Calculated properties

Within PET-OMAD-S (machine-learned potential), substitutional Pb on the Ag site in Ag2SiTe3 (Cm) (sublattice concentration 1/12) is found to have a ΔE_sub of 0.18 eV.

A (110)-oriented surface of CaLi2Ge (Fm-3m) (6.9 Å thick layer) was studied in LDA, where its workfunction equals 3.57 eV.

A (010)-oriented surface of AlCo3Mn2 (Cmmm) (5.9 Å thick layer) was studied in PBEsol, where its magnetic moment equals 1.36 μ_B/atom.

Ni2Mn (I4_1/amd) was studied in HSEsol, where its calculated energy band gap equals 0.00 eV.

Substitutional Bi on the Si site in CuBa2Si2O7 (P-42_1m) (sublattice concentration 1/8) was studied in r2SCAN, where its lattice constant a equals 8.377 Å, its length of lattice vector c equals 5.364 Å, its average distance from the dopant site to its 4 nearest neighbors equals 2.097 Å and its per-atom volume change ΔV/V_0 equals 2.712 %.

In2Ga2BAs5 (R3m) was studied in v2-sregTM, where its calculated energy band gap equals 0.00 eV.

A (110)-oriented surface of Zn2HgS3 (P2_1) (3.8 Å thick layer) was studied in HSE06, where its mean nearest-neighbour (NN) spacing equals 2.290 Å, its film thickness t from the outermost nuclear positions equals 3.127 Å and its shortest interatomic distance equals 2.255 Å.

Within SOGGA, Al2CoPt3Pd3 (Cm) (remark: doubtful: it includes the strain energy of another functional's geometry) is found to have a mixing energy relative to Pd6CoAl2 and Pt6CoAl2 in the Fmmm structure of -4.976 meV atom⁻¹.

The (110) surface of AuAgSb (F-43m) (9.1 Å film) was studied in HSE06 (remark: doubtful: it includes the strain energy of another functional's geometry), where its E_surf equals 0.51 J m⁻².

Sn2NbSe6 (C2/m) was studied in r²SCAN+D3(BJ)-ATM, where its volume per atom equals 25.7 Å³ per atom.

Within HSE06, neutral S on the Mo site (site 3 of 3) in a sheet of Mo3Ta2S10 (30-atom supercell) is found to have a calculated widest DOS gap near the Fermi level E_F of 0.795 eV and a calculated E_gap (HOMO-LUMO) of 0.000 eV.

Substitutional Sb on the Se site in HgMg3Se4 (P-43m) (sublattice concentration 1/16) was studied in HSE06 (remark: doubtful: the run may have ended in a false, metastable or unconverged electronic or spin state), where its calculated widest DOS gap near the Fermi level E_F equals 1.266 eV and its calculated E_gap (HOMO-LUMO) equals 0.000 eV.

chalcopyrite silver gallium selenide was studied in r²SCAN0, where its calculated widest DOS gap near the Fermi level E_F equals 2.278 eV and its calculated E_gap (HOMO-LUMO) equals 2.278 eV. Experiment gives it a band gap of 1.77 eV (optical transmission edge).

The (100) surface of Sr5S4Se (C2/m) (6.1 Å film) was studied in PBEsol, where its E_surf equals 1.22 J m⁻².

HfZrCTe (P-3m1) was studied in BEEF-vdW, where its DOS near E_F (about ±0.4 eV) equals 0.266 states/eV per atom.

Within r²SCAN+SOC, a (010)-oriented surface of In5N2AsSb2 (Cm) (8.0 Å thick layer) (remark: doubtful: it includes the strain energy of another functional's geometry) is found to have an E_surf of 0.42 J m⁻².

Substitutional Br on the S site in uranium oxysulfide (P4/nmm) (sublattice concentration 1/8) was studied in AM05+U (remark: doubtful), where its DOS near E_F (about ±0.4 eV) equals 0.155 states/eV per atom and its spin polarization P close to the Fermi level equals 66.68 %.

Within PBEsol, a film, in (001) orientation, of Ir6TiMg5 (approx. thickness: 13 Å, orientation: {110} (parent cubic basis), substitution: Cd for outermost Mg) is found to have a DOS near E_F (about ±0.2 eV) of 0.517 states/eV per atom.

CrTl2NaCl6 (P-3m1) was studied in MACE-MPA-0 (machine-learned potential), where its lowest ω_opt(Γ) (< 0 if imaginary) equals -35.29 cm-1.

Within LDA, a sheet of ScSbSeTe2 (C2/m) (2 layers) is found to have an ionisation energy of 5.28 eV.

Within HSE06, TiHf2SiC4 (P3m1) is found to have a lattice constant a of 3.406 Å, a length of lattice vector c of 10.97 Å, a density of 7.244 g/cm3, a mean nearest-neighbour (NN) spacing of 2.019 Å and a shortest interatomic distance of 1.904 Å.

vanadium pentoxide (P2_1/c) was studied in r²SCAN+D3(BJ) (remark: doubtful), where its directional harmonic mean hole mass ⟨1/m_h*⟩⁻¹ equals 2.241 m_e.

Within HSE06, a (101)-oriented surface of Ga4CuY5 (P4/mmm) (6.8 Å thick layer) is found to have a DOS near E_F (about ±0.2 eV) of 0.526 states/eV per atom.

Within HSE06, a neutral Ta vacancy in IrNbTaTi (F-43m) (32-atom supercell) is found to have a DOS near E_F (about ±0.4 eV) of 0.686 states/eV per atom.

A neutral Ag vacancy in chalcopyrite silver aluminum sulfide (vs. pure elements, 40 atoms/cell) was studied in r2SCAN, where its energy of formation equals 1.38 eV.

A (100)-oriented surface of ZnRh3Hf4 (I4/mmm) (6.9 Å thick layer) was studied in SevenNet-l3i5 (machine-learned potential) (remark: doubtful: the cells may differ in a second way, such as a distortion that only some of them made, so their differences needn't come from the stated change), where its E_surf equals 1.13 J m⁻².

Within HSE06, Zr3HfO8 (P422) is found to have an enthalpy of formation of -3.56 eV per atom.

Within AM05, a neutral Al vacancy (next to 6 Al, 6 Cu and 2 Ni) in Al6Cu5Ni (Cmmm) (36-atom supercell) is found to have a DOS near E_F (about ±0.4 eV) of 0.238 states/eV per atom.

Substitutional Si on the Al site (site 2 of 4) in Al7GaP8 (P-42m) (sublattice concentration 1/14) was studied in DD-r²SCANH, where its calculated widest DOS gap near the Fermi level E_F equals 1.999 eV and its calculated E_gap (HOMO-LUMO) equals 0.000 eV.

A neutral La interstitial in Cu2Ni3La (P6/mmm) (vs. pure elements, 36 atoms/cell) was studied in PET-MAD-S 1.6 (machine-learned potential), where its energy of formation equals 0.71 eV.

A (100)-oriented surface of CuIrMg3 (Cmcm) (6.7 Å thick layer) was studied in PET-OMAD-S (machine-learned potential) (remark: doubtful: the cell's symmetry or starting geometry may have kept it from a lower structure), where its E_surf equals 1.18 J m⁻².

Within vdW-DF3-opt2, Zn2Ge2TeSe (Pm) is found to have a DOS near E_F (about ±0.4 eV) of 0.366 states/eV per atom and a mixing energy relative to ZnGeTe and ZnGeSe in the P3m1 structure of 7.026 meV atom⁻¹.